Computed values

r2SCAN meta-GGA predicts that C14 HfFe2 (P63/mmc) has a formation energy of -0.2 eV per atom.
r2SCAN meta-GGA predicts that lacunar spinel GaV4S8 (#216) has a formation energy of -1.1 eV per atom.
r2SCAN+rVV10 gives BaFeON (I212121) a formation energy of -1.4 eV per atom.
r2SCAN meta-GGA predicts that LiAlSiO4 (Pc) has a formation energy of -3.0 eV per atom. In the lab, LiAlSiO4 (eucryptite) shows a formation enthalpy of -2115 kJ/mol (298 K).
r2SCAN+rVV10 predicts that LiRu2CuAs2 (#99) (no spin) has a formation energy of -0.3 eV per atom.
r2SCAN+rVV10 gives KH3PO4Cl (#186) a formation energy of -1.7 eV per atom.
r2SCAN+rVV10 gives NbSiAs (#129) a formation energy of -0.7 eV per atom.
DFT (PBE) predicts that Na2Li2Ag2S3 (Cmcm) has a formation energy of -0.9 eV per atom.
r2SCAN+rVV10 predicts that RbCa(OH)3 (#1) has a formation energy of -1.8 eV per atom.
r2SCAN meta-GGA gives Ca3Ir2Zn2Si4 (#71) a formation energy of -0.7 eV per atom.
r2SCAN+rVV10 gives Bi4OSe2 (#166) a formation energy of -0.4 eV per atom.
r2SCAN+U predicts that MgTiO3 (#155) has a formation energy of -3.2 eV per atom. Measurements on MgTiO3 (R-3) find a formation enthalpy of -1570 kJ/mol (298 K, Kubaschewski's thermochemical tables).
HSEsol gives CaGe2Cl4 (#12) a formation energy of -1.2 eV per atom.
r2SCANh gives K2PtCl6-type Rb2TeCl6 a formation energy of -1.5 eV per atom. In the lab, it shows a formation enthalpy of -1237 kJ/mol (single crystal, 298 K).
r2SCAN+rVV10 gives santite (KB5O6(OH)4·2H2O) a formation energy of -1.9 eV per atom.
r2SCAN meta-GGA predicts that Cs2TlScF6 (P21/c) has a formation energy of -3.3 eV per atom.
r2SCAN meta-GGA predicts that ScFeCo5P4 (#38) has a formation energy of -0.7 eV per atom.
HSE06 hybrid DFT predicts that LuOCl (#166) has a formation energy of -3.2 eV per atom. Experiment gives LuOCl (R-3m) a formation enthalpy of -3.375 eV/atom (powder, average of published experimental values).
r2SCAN meta-GGA gives Sr2CoFeO6 (I4/mmm) a formation energy of -2.1 eV per atom.
HSEsol gives Fr2HfCl6 (#139) a formation energy of -2.1 eV per atom.
HSE06+D3 predicts that wulfenite (PbMoO4) has a formation energy of -1.8 eV per atom. Measurements on it find a formation enthalpy of -1051.9 kJ/mol (wulfenite, 298.15 K).
r2SCAN meta-GGA gives NaTl2Pb (#225) a formation energy of -0.1 eV per atom.
r2SCAN meta-GGA gives YZn2 (#191) a formation energy of -0.4 eV per atom. Experimentally, YZn2 (Imma) has a formation enthalpy of -143.8 kJ/mol (powder, 298 K, zinc vapour pressure by dew point).
r2SCAN+rVV10 gives Sr(OH)2·H2O (Pmc21) a formation energy of -1.7 eV per atom. Measurements on it find a formation enthalpy of -302.3 kcal/mol for Sr(OH)2(H2O) (298 K).